Simulation summary

Formula  Symmetry  Case  Functional  Remark  Result  expt.
ordered Ge0.5Sn0.5O2  Cmmm  -  MACE-MPA-0 (machine-learned potential)  -  G_H 103.2 GPa; aggregate Young's modulus Y (VRH) 262.2 GPa  -
ordered Ba0.5Ca0.5TiO3  Fm-3m  in the unit cell of BaSrTi2O6  MACE-MPA-0+D3(BJ) (machine-learned potential)  -  B_0 172 GPa  -
ordered Hf0.5Zr0.5N  P-3m1  uniaxial strain ε = +0.75% along [11-20]  MACE-MPA-0 (machine-learned potential)  -  volume per atom 12.0 Å³/atom  -
InAlBN3  Cmcm  -  rev-vdW-DF2  -  volume per atom 11.1 Å³/atom  -
O4SiTi  F-43m  -  rigid-ion Morse (force field)  -  G_H 34.41 GPa; aggregate Young's modulus Y (VRH) 93.36 GPa; frequency of the highest optical mode at Γ in the computed cell 1057 cm-1  -
Co4TiW  F-43m  -  SCAN  -  calculated bandgap energy 0.00 eV  -
B2 AlIr  -  -  PBE  -  volume per atom 13.7 Å³/atom  -
AsBi5Se3Te3  P3m1  -  rVV10  -  B_0 39 GPa  -
orthorhombic PtSi  Pnma  (010)-plane biaxial strain: -1.5%  r2SCAN  -  volume per atom 14.9 Å³/atom  unstrained PtSi (Pnma): volume 14.95 Å³/atom (diffraction)
BaOPbS  R3m  -  PBE  without LO-TO splitting  maximum zone-center phonon frequency (no LO-TO splitting) 285 cm-1  -
H4MnNi  P4/mmm  -  optB86b-vdW  doubtful: a reported test of magnetic order or of stability may not show what is said of it  net magnetization 0.43 μB/atom  -
In2GaSb3  Imm2  +3.6% uniaxial strain along [100]  AM05  doubtful  energy difference ΔE with respect to the unstrained lattice 7.199 meV per atom  -
Au4SbSn  R3  4 GPa  LAK  -  density of states N(E) averaged over approximately E_F ± 0.2 eV 0.348 states/eV per atom  -
SnBi2Te4  -  sheet, on the lattice of GeBi2Te4  PBE  -  ionization potential 4.97 eV  -
ordered Ba0.5Sr0.5MnO3  P63/mmc  (0001)-plane biaxial strain: +1%  PBEsol  not the ground state  length of lattice vector a 5.603 Å; cell length c 9.058 Å; ρ_calc 5.809 g/cm^3; average nearest-neighbor distance 2.084 Å; d_min(O–first shell) 1.904 Å; maximum first-shell bond length around oxygen 1.910 Å  -
ordered GaSb0.25P0.75  P-43m  in the unit cell of Al4SbP3  PBEsol  -  average nearest-neighbor distance 2.422 Å; average distance from the Ga site to its 4 nearest neighbors 2.442 Å  -